DFT results

Compound & Space group & experimental value & Functional & Volume [Å³/atom] \\
\hline
K2ZnO2 & Ibam & - & HSE06 & 17.0 \\
Na2S2 & P21/c & Na2S2 (R-3m): volume 26.23 Å³/atom (diffraction) & r²SCAN & 24.1 \\
orthorhombic Ca2Sn & #62 & - & r²SCAN & 31.9 \\
tetragonal RbCdIn6 & #123 & - & r²SCAN+rVV10 & 29.1 \\
Si2Se3Cl2 & Imm2 & - & r²SCAN+D4 & 26.9 \\
W(PO4)N & Cc & - & r²SCAN & 12.7 \\
monoclinic CaGeO3 & #15 & CaGeO3 (Pnma): volume 10.32 Å³/atom (diffraction) & r²SCAN+rVV10 & 13.9 \\
trigonal LiW2N4H3 & #156 & - & vdW-DF3-opt2 & 8.6 \\
tetragonal LaOBr & #129 & volume 21.31 Å³/atom (diffraction) & r²SCAN+D4 & 21.4 \\
rock-salt RbI & #225 & volume 49.47 Å³/atom (diffraction) & r²SCAN+rVV10 & 48.7 \\
Na2V3O6F5 & Cc & - & r²SCAN & 12.1 \\
rhombohedral MgTi2O3 & #166 & - & r²SCAN & 9.4 \\
orthorhombic KHCO2 & #44 & - & r²SCAN & 15.4 \\
AuCrSe4 & P2/m & - & r²SCAN & 22.7 \\
hexagonal LuBO3 & #194 & LuBO3 (R-3c): volume 11.31 Å³/atom (diffraction) & r²SCAN & 14.2 \\
hexagonal Hf3Zr3OsBi2 & #189 & - & r²SCAN & 22.3 \\
rhombohedral ScBrO2 & #166 & - & r²SCAN & 14.8 \\
cotunnite-type CaCl2 & Pnma & CaCl2 (Pnnm): volume 28.09 Å³/atom (diffraction) & r²SCAN+rVV10 & 22.6 \\
rhombohedral LaNiAl4Ge2 & #166 & - & r²SCAN & 19.5 \\
YZrCN & R3m & - & r²SCAN & 13.9 \\
trigonal CrSiSe3 & #149 & - & r²SCAN+rVV10 & 21.6 \\
tetragonal Ti2NbIn & #123 & - & r²SCAN & 18.3 \\
hexagonal BaSrTi2O6 & #194 & - & r²SCAN & 13.1 \\
LaPaO4 & I41/amd & - & r²SCAN & 14.0 \\